First-principles data

PdZnAl₄ (I422, tetragonal), Ga on the Zn site, 1/4 substitution by DFT-PBE => D(E) averaged from about 0.4 eV below to about 0.4 eV above EF 0.334 states/eV per atom
KMgNiO6I (P312), (11-20) surface, 10.4 Å film by DFT-HSE06 => VBM depth below vacuum 7.1 eV
BaSrZrTiO₆ (F-43m, cubic) by PBE+U => shear modulus (VRH average) 95.14 GPa, Young's modulus E in the Hill approximation 237.8 GPa, largest normal-mode wavenumber at the simulation cell's Brillouin-zone center 780.7 cm⁻¹, isotropic Poisson ratio (VRH) 0.250, polycrystalline P-wave velocity 7.151 km/s, transverse elastic wave velocity in the polycrystal 4.130 km/s
TiPdSi₂ (P2₁/m, monoclinic), (010)-oriented surface, d_slab = 5.3 Å by DFT (LDA) => calculated electronic band gap 0.0 eV
lithium iron arsenide (P4/nmm, tetragonal), (100)-oriented surface, d_slab = 3.8 Å by DFT-PBE => D(E) averaged from about 0.2 eV below to about 0.2 eV above EF 0.545 states/eV per atom, DOS spin polarization near EF 24.14 %, largest single-site spin moment (m_max) 2.089 μ_B
Mg3Zn2CdO6 (P31m), (10-10) surface, 10.0 Å film by DFT-PBEsol => E_surf 1.2 J/m²
Al2Cu (P-3m1), neutral Cu-on-Al antisite, 27-atom cell, Cu-rich by PET-OMAD-S (machine-learned potential) => defect formation enthalpy ΔHf -0.3 eV
ZrTi₂NbN₄ (R3m, rhombohedral), (11-20)-oriented surface, d_slab = 4.6 Å by DFT-PBEsol => D(E) averaged from about 0.2 eV below to about 0.2 eV above EF 0.595 states/eV per atom
Ga2PSb (R3m) by PET-OMAD-S (machine-learned potential) => atomic volume 24 Å^3/atom
Sn₂SiGeO₈ (Immm, orthorhombic), neutral antisite Ge on the Sn sublattice, vs. pure elements, 24 atoms/cell by DFT-r2SCAN => defect formation enthalpy ΔHf 0.2 eV
InGa₂AlO₆ (R3, rhombohedral), Pb on the In site, 1/4 substitution by DFT-PBEsol => substitution energy 2.6 eV
B2 IrGa, (110)-oriented surface, d_slab = 10.8 Å by DFT-PBE => E_surf 1.1 J/m²
dicobalt boride (I4/mcm, tetragonal), (101)-oriented surface, d_slab = 6.5 Å by DFT (LDA) => work function 4.7 eV
Zn₄Te₃Se (P-43m, cubic) by DFT-PBE => ρ 5.360 g/cm³, average nearest-neighbor distance ⟨dNN⟩ 2.584 Å, unit cell dimension a 6.074 Å, average nearest-neighbor distance around Se (CN = 4) 2.536 Å, average nearest-neighbor distance around Te (CN = 4) 2.663 Å
Ni₂SeTe (R3m, rhombohedral), sheet, number of layers: 1 by PBE+D3(BJ) => cleavage energy 0.8 J/m²
fergusonite yttrium orthoniobate by DFT-PBEsol => calculated largest gap near EF 3.573 eV, calculated HOMO-LUMO gap 3.573 eV [expt.: band gap 4.55 eV (monoclinic fergusonite, powder, UV-vis diffuse reflectance)]